| Crystal | Symmetry | Case | Functional | Remark | Result | experimental value |
|---|---|---|---|---|---|---|
| AgAlSe2 | P3m1 | on the lattice of AgAlS2 | HSE | - | calculated energy gap 1.90 eV | unstrained AgAlSe2 (I-42d): band gap = 2.55 eV |
| RhZnSn | F-43m, no. 216 | on the lattice of AgZnSn | TPSS | - | near-Fermi-level density of states (DOS, window half-width ≈ 0.2 eV) 0.573 states/eV per atom; ⟨v_F⟩ 7.530 10⁵ m/s | - |
| BaCd2 | P6/mmm, no. 191 | - | GGA-PBEsol | without LO-TO splitting | ω_max(Γ) 109 cm⁻¹ | - |
| Sn3AsO4F3 | R3, no. 146 | on the lattice of Sn3PO4F3 | r²SCAN | without LO-TO splitting | ω_max(Γ) 852 cm⁻¹ | - |
| BaSrCu3O5 | Amm2, no. 38 | -3% biaxial strain in the (001) plane | AM05 | - | mean atomic volume 13.5 Å³/atom | - |
| Ga3AlPAs3 | R3m | - | HSE | - | calculated minimum direct band gap 1.835 eV | - |
| Hf3Ni2Ga | P4/mmm | - | WC | - | near-Fermi-level density of states (DOS, window half-width ≈ 0.2 eV) 0.751 states/eV per atom | - |
| KRbNaBiF6 | F-43m, no. 216 | - | PBEsol+D3(BJ)-ATM | - | mean atomic volume 17.5 Å³/atom | - |
| Co3Ga | Fm-3m | - | optB86b-vdW | doubtful: the run may have ended in a false, metastable or unconverged electronic or spin state | near-Fermi-level density of states (DOS, window half-width ≈ 0.2 eV) 2.865 states/eV per atom; ⟨v_F⟩ 0.931 10⁵ m/s; DOS spin polarization near E_F -16.21 %; maximum spin magnetic moment on a single atom 0.742 μB | - |
| germanium carbide (GeC) | R3m, no. 160 | - | HSE | - | calculated minimum direct band gap 4.275 eV | - |
| SrCaCdAsSb | Cmc2_1, no. 36 | - | HSE | - | mean atomic volume 29.7 Å³/atom | - |
| CaMgS2 | P4/mmm, no. 123 | - | GGA-PBEsol | - | formation energy from the elements -1.78 eV atom⁻¹ | - |
| Si3Ge | C2/m | - | PET-MAD-S 1.6 (machine-learned potential) | - | lowest optical phonon frequency at Γ (imaginary shown as negative) 100.9 cm⁻¹ | - |
| Cs2TlCl5 | I4mm, no. 107 | - | r²SCAN | without LO-TO splitting | ω_max(Γ) 281 cm⁻¹ | - |
| Y4N2O3 | C2/m | - | GGA-PBEsol | - | K_0 124 GPa | - |
| RbMgAgTe2 | I-4m2, no. 119 | - | GGA-PBEsol | without LO-TO splitting | ω_max(Γ) 255 cm⁻¹ | - |